First-principles data

With r2SCAN, we obtain for Cs2P3 (space group Fmmm) a calculated band gap of 1.08 eV.

Calculations on SnP2Se6 (space group R3) with rev-vdW-DF2 yield a calculated band gap of 0.39 eV.

With HSE06, we obtain for RbSm2CuSe4 (space group Cmcm) (remark: 4f levels left out) a calculated band gap of 1.65 eV.

With HSE06, we obtain for ZrLi2As2 (space group P-3m1) a calculated band gap of 0.00 eV.

With HSE06, we obtain for ZnMnCa2Sb2F2 (space group P-4m2) a calculated band gap of 1.25 eV.

With HSE06, we obtain for cotunnite-type SrCl2 (space group Pnma) a calculated band gap of 6.73 eV. Measurements on SrCl2 (Fm-3m) find a band gap of 7.5 eV (Cl K and L2).

Calculations on GaCu3Br2Cl4 (space group P31m) with HSE06 yield a calculated band gap of 2.74 eV.

Calculations on CdHgSiTe4 (space group Pc) with GW (G0W0 from r2SCAN) yield a calculated band gap of 1.61 eV.

Calculations on Sn3O4 (space group P21/c) with HSE06 yield a calculated band gap of 2.49 eV. As measured, Sn3O4 (P21/c) has a band gap of 2.46 eV (powder, nanostructure, UV-vis diffuse reflectance).

Calculations on LiBF4 (space group P21/m) with r2SCAN yield a calculated band gap of 9.69 eV.

With PBE, we obtain for TlGeClF2 (space group P21/m) a calculated band gap of 3.44 eV.

Calculations on CsLa3Te4 (space group R-3m) with r2SCAN yield a calculated band gap of 0.00 eV.

With HSE06, we obtain for InRhK2H6 (space group R-3m) a calculated band gap of 0.56 eV.

With G0W0 with spin-orbit coupling, we obtain for HgIBr (space group P42mc) a calculated band gap of 2.41 eV. When HgIBr (alloy, Cmc21) is measured, the band gap is 2.7 eV (approximate absorption edge from UV-vis diffuse reflectance).

Calculations on Ca6Ge2Se3S5 (space group Pm) with HSE06 yield a calculated band gap of 1.32 eV.

Calculations on CdOHBr (space group P21/c) with DD-r2SCANH with spin-orbit coupling yield a calculated band gap of 5.25 eV.

Calculations on ThZnSbP (space group P3m1) with HSE06 yield a calculated band gap of 1.16 eV.

Calculations on Ba2KNH2 (space group R-3m) with G0W0 with spin-orbit coupling yield a calculated band gap of 2.79 eV.

Calculations on PdLaGe3 (space group I4mm) with r2SCAN yield a calculated band gap of 0.00 eV.

With DD-r2SCANH with spin-orbit coupling, we obtain for Cs2Se2O5 (space group C2/c) a calculated band gap of 7.31 eV.

Calculations on SnCaBa (space group Pnma) with HSE06 yield a calculated band gap of 0.61 eV.

With r2SCAN, we obtain for NbLi3S4 (space group I-42m) a calculated band gap of 2.76 eV.

Calculations on Pt2Li2H3 (space group Cmmm) with r2SCAN yield a calculated band gap of 0.00 eV.

Calculations on GaAcO3 (space group Pm-3m) with HSE06 yield a calculated band gap of 5.03 eV.

With r2SCAN+rVV10, we obtain for KAsF6 (space group R-3) a calculated band gap of 6.58 eV.

With HSE06, we obtain for Zn3AcN3 (space group R-3) a calculated band gap of 1.91 eV.

With HSE06, we obtain for AlPbIO6 (space group P312) a calculated band gap of 3.35 eV.

Calculations on HfLi2O3 (space group C2/c) with HSE06 yield a calculated band gap of 6.02 eV.

With HSE06, we obtain for CaSeO4 (space group I41/a) a calculated band gap of 5.82 eV.

With HSE06, we obtain for Ti2MgCaN4 (space group R-3m) a calculated band gap of 1.04 eV.

Calculations on RbCsO (space group F-43m) with HSE06 yield a calculated band gap of 2.83 eV.

Calculations on BiCuCa (space group P63mc) with r2SCAN yield a calculated band gap of 0.00 eV.